crystal  space group  system  lab value  method  remark  result
Hf2Ti5N7  R-3m, #166  -  -  r2SCAN+rVV10  -  formation energy -2.0 eV per atom
K2ScRuO6  Fm-3m, #225  neutral point defect V_O, 40-atom cell  -  r2SCAN+rVV10  -  D(E) averaged from about 0.4 eV below to about 0.4 eV above EF 0.465 states/eV per atom
MoRu6  C2/m, #12  (001) facet, 11.9 Å film  -  r2SCAN+SOC  -  surface energy γ 3.0 J/m²
Ti5NbAl2C4  P3m1, #156  -  -  vdW-DF2  -  D(E) averaged from about 0.4 eV below to about 0.4 eV above EF 0.353 states/eV per atom
NaAgIn2Te4  I-42m  -  -  r2SCAN  -  CBM effective mass 0.11 m0
Ga7Al3  C2/m, #12  (100) facet, 22.2 Å film  -  HSE06  doubtful: it includes the strain energy of another functional's geometry  surface energy γ 0.7 J/m²
Ca3BSbO3  P6_3/mmc, #194  point defect Cl_O, 1 in 18  -  DD-RSH-CAM  -  theoretical energy gap between occupied and unoccupied states 0.000 eV
WIr  P4/mmm, #123  -  WIr (Pmma): volume 14.78 Å³/atom (diffraction)  r2SCAN+SOC  -  average volume per atom 15 Å³ per atom